First-principles data

rock-salt NZr (Fm-3m, no. 225), +1.5% biaxial strain in the (001) plane by SCAN => atomic volume 12.3 Å³ per atom [measured: unstrained NZr (Fm-3m): volume 11.99 Å³/atom (diffraction)]
AgFeF4 (Cmmm), -1.5% uniaxial strain along [100] by PBEsol => atomic volume 14.0 Å³ per atom